Calculated properties

r2SCAN+rVV10 gives a free-standing 2D crystal of InGaSe2 (2L, θ = 180°, Se atop In) (remark: doubtful) an electron affinity of 4.7 eV.

DFT (PBEsol) gives FeSeS (space group #31) (remark: doubtful) a ρ_calc of 6.412 g/cm3 and a length of lattice vector b of 4.553 Å.

LDA+SOC gives a free-standing 2D crystal of Ga2TeSe (remark: doubtful) an ionization potential of 5.3 eV.

PET-OMat-S (machine-learned potential) predicts that Ba2ZrTiO6 (space group P4/mmm) (1 + 1 superlattice) has a volume of 14 Å³ per atom.

PET-OMat-S+D3(BJ) (machine-learned potential) predicts that Ga2AsP (space group #115) (periodic 2/2 multilayer) has a bulk modulus K of 73 GPa.

HSE06 hybrid DFT predicts that GaScAs2 (space group R3m) has a computed energy gap of 1.4 eV.

HSE06 hybrid DFT gives a free-standing 2D crystal of WS2 a computed energy gap of 2.4 eV.

DFT (PBEsol) gives Pt3PdSi2Ge2 (space group #1) (periodic 2/2 multilayer) a mean bond length at the Ge site for 8-fold coordination of 2.680 Å.

DFT-LDA predicts that AgPt (space group #123) (periodic 1/1 multilayer) has an intraband plasma frequency ω_p (isotropic average) of 6.926 eV, an ab-plane unscreened plasma frequency of 7.651 eV, a c-axis Drude plasma frequency of 5.182 eV, an orientation-averaged ρλ product of 8.222 10⁻¹⁶ Ω m², a ρλ figure of merit for basal-plane transport of 6.672 10⁻¹⁶ Ω m² and a bulk resistivity × MFP, c direction of 15.35 10⁻¹⁶ Ω m².

revPBE gives Li2SrTaNbO7 (space group #107) (periodic 1/1 multilayer) an electron effective mass of 0.43 mₑ.

DFT (PBEsol) gives AlInGaP3 (space group #7) (periodic 2/2 multilayer) (remark: doubtful) a hole effective mass m_h* harmonically averaged over directions of 0.274 mₑ.

rev-vdW-DF2 gives a free-standing 2D crystal of PbBr2 (untwisted bilayer, Br over a subsurface Br site of the other layer) a computed energy gap of 2.6 eV.

r2SCANh predicts that WTeO6 (space group #155) (periodic 2/2 multilayer) has a computed energy gap of 3.0 eV.

DFT (PBE) gives Sn2SiGeC4 (space group #156) (periodic 1/1 multilayer) a volume of 14 Å³ per atom.

DFT-LDA predicts that HfBiZn (space group #59) (periodic 2/2 multilayer) has an average DOS within approximately ±0.4 eV of the Fermi level of 0.521 states/eV per atom.

HSE06@PBE predicts that a free-standing 2D crystal of Ga2SeS (bilayer, parallel stacking, S over Ga) has a computed E_g (direct) of 2.555 eV.

HSEsol predicts that a free-standing 2D crystal of BiSbSe2Te (bilayer, parallel stacking, Se over Sb) has a computed E_g (direct) of 1.061 eV.

As measured, La2O3 (P-3m1) has a band gap of 5.4 eV (single crystal, optical absorption edge). GW (G0W0 from PBE) gives hexagonal La2O3 (space group P-3m1) a computed energy gap of 5.4 eV.

When ZrTiSe4 (P2/m) is measured, the volume is 23.13 Å³/atom (diffraction). DFT-LDA predicts that ZrTiSe4 (space group #164) (periodic 1/1 multilayer) has a volume of 22 Å³ per atom.

revPBE+D3 predicts that a free-standing 2D crystal of PbI2 (bilayer, parallel stacking, I over Pb) has a computed energy gap of 2.5 eV.

DFT (PBEsol) predicts that Ga2SbAs (space group #31) (periodic 2/2 multilayer) has a ρ_calc of 5.468 g/cm3, a mean NN distance of 2.496 Å, a cell parameter a of 4.165 Å, a length of lattice vector b of 8.354 Å, a c of 5.867 Å and a mean bond length at the Sb site for 4-fold coordination of 2.628 Å.

DFT (PBE) predicts that NbWAl10 (space group #149) (periodic 1/1 multilayer) (remark: doubtful) has an average DOS within approximately ±0.4 eV of the Fermi level of 0.310 states/eV per atom.

DFT (PBE) predicts that TiTaN (space group #65) has an E_form of -1.1 eV per atom.

PBE+D3(BJ) gives a sheet of TaSTe (remark: doubtful) a work function Φ of 4.1 eV.

DFT-LDA predicts that ZrPtGe (space group #216) has a computed energy gap of 1.2 eV.

MACE-MPA-0 (machine-learned potential) predicts that TaNbCN (space group #156) has a Hill shear modulus of 107.3 GPa, an isotropic Young's modulus in the Voigt–Reuss–Hill (VRH) scheme of 286.3 GPa, a C11 of 481.3 GPa, a C12 of 205.9 GPa, a C13 of 162.2 GPa and a C33 of 572.0 GPa.

DFT (PBE) predicts that ScVSi2 (space group #31) has a volume of 15 Å³ per atom.

DFT (PBE) gives Li2HfV (space group Pmmm) (remark: doubtful: it includes the strain energy of another functional's geometry) an E_form of 0.4 eV per atom.

MEAM (force field) predicts that Mn2Fe2CoNi (space group P4mm) (2 + 2 superlattice) has a volume of 12 Å³ per atom.

r2SCAN+D3(BJ) gives a free-standing 2D crystal of Bi2S3 an electron affinity of 5.2 eV.

DFT-LDA gives Ti6AlInC2 (space group #51) (periodic 2/2 multilayer) an average DOS within approximately ±0.4 eV of the Fermi level of 0.677 states/eV per atom.

DFT (PBE) predicts that TiPt2NiSi4 (space group #6) has a mean bond length at the Pt site for 10-fold coordination of 2.670 Å.